At the HSE06 hybrid DFT level, UBi (uranium monobismuthide) (Pm-3m, No. 221) shows an average volume per atom of 28.7 Å3/atom. Experimentally, UBi (Fm-3m) has a volume of 32.22 Å³/atom (diffraction).
According to SevenNet-0 (machine-learned potential), Mg2LuSbO6 (R3, No. 146) (with the lattice vectors of Mg2ScSbO6) has a c44 of 87.01 GPa, a ν_VRH of 0.302, a longitudinal sound speed in the polycrystalline material of 6.561 km/s, an aggregate shear-wave velocity V_S of 3.496 km/s and a Θ_D (elastic) of 517.2 K.
At the PET-OMat-S (machine-learned potential) level, TaCu2 (Immm, No. 71) (remark: doubtful: it relaxed to a cell whose proportions differ from the given one's by over 8%) shows an average volume per atom of 14.0 Å3/atom.
According to PET-OMat-S (machine-learned potential), BaAgCu2 (R-3m, No. 166) has a ΔE_f of -0.07 eV atom⁻¹.
At the HSE06 hybrid DFT level, NbN (niobium nitride) (Fm-3m, No. 225) (1.5 GPa) shows a calculated energy gap of 0.00 eV. Experiment gives NbN (δ, cubic, Fm-3m) at ambient pressure a band gap of 0 eV (a metal, no gap).
According to AM05, HfSiO4 (hafnium silicate) (Cmmm, No. 65) has a direction-averaged hole mass m_h (harmonic mean) of 1.655 m_e.
At the DFT-LDA level, ordered Ge0.75Si0.25 (P2_1/m, No. 11) (under biaxial strain of +1% in the (001) plane) shows a strain-induced change in total energy of 2.403 meV/atom and an average of the two in-plane principal stresses (tension taken as positive) of 1.796 GPa.
According to r2SCAN meta-GGA, Ti2NbN3 (Immm, No. 71) (under biaxial strain of -3% in the (010) plane) has a DOS within ~0.2 eV of E_F of 0.406 states/eV per atom, a strain-induced change in total energy of 46.31 meV/atom and an average of the two in-plane principal stresses (tension taken as positive) of -26.19 GPa.
According to HSE06 hybrid DFT, an ultrathin sheet of USbAsO6 (biaxial strain ε_∥ = +1%) (remark: doubtful) has a CBM depth below vacuum of 3.20 eV.
According to SevenNet-l3i5 (machine-learned potential), Ni2CuAl5 (P2, No. 3) has a wavenumber of the lowest-lying optical phonon at the Brillouin zone centre (negative if imaginary) of 68.70 cm-1.
At the DFT-LDA level, Tl2Te5 (C2/c, No. 15) shows a DOS within ~0.4 eV of E_F of 0.432 states/eV per atom.
According to DFT (PBEsol), LiLa2FeO6 (R-3) (-3% biaxial strain in the (11-20) plane) (remark: not the ground state) has a magnetic moment of 0.30 Bohr magnetons per atom.